Calculated properties

compound  symmetry  case  theory  remark  result  measured
CuGaTeSe  Cc  -  DD-r2SCANH with spin-orbit coupling  -  calculated bandgap 1.1 eV  CuGaTeSe (I-42d): band gap 1.4 eV (film, optical transmittance and reflectance)
BaMg2O3  Cmc2_1  spin polarisation off  DFT (r2SCAN)  -  ΔHf -2.8 eV per atom  -
Sr(SH)Br  P6_3mc  -  r2SCAN+rVV10  -  average volume per atom 26 Å^3/atom  -
Cd2SeS  I-42d  -  r2SCAN+rVV10  -  average volume per atom 27 Å^3/atom  -
La6PtAg5  Cmmm  -  DFT (r2SCAN)  -  incompressibility 59 GPa  -
(10-12) Ti2Mn3Ge surface  P6_3/mmc  -  DFT (r2SCAN)  -  E_surf 2.0 J/m2  -
(11-20) ZnAlPSe surface  R3m  -  DFT (r2SCAN)  -  E_vac − E_VBM 6.0 eV  -
Y4AlSe2  I4/mmm  -  DFT (r2SCAN)  -  weighted surface energy of the Wulff shape 0.53 J/m2; fraction of the Wulff shape covered by the predominant {hkl} family 51 %; Wulff shape flatness 1.901; elongation of the equilibrium crystal shape 1; formation energy of a 5-nanometer particle -1.085 eV per atom  -
(001) Bi2S6O21 surface  P-1  -  DFT (r2SCAN)  -  E_surf 0.1 J/m2  -
Ag2CuSbSe4  I-42m  (101) surface  r2SCAN+rVV10  -  E_surf 0.4 J/m2  -
La3AlO6  Cmc21  (221) surface  r2SCAN+rVV10  may be polar  E_surf 1.2 J/m2  -
(111) ZrRh3B surface  Pm-3m  -  DFT (r2SCAN)  -  E_surf 2.2 J/m2  -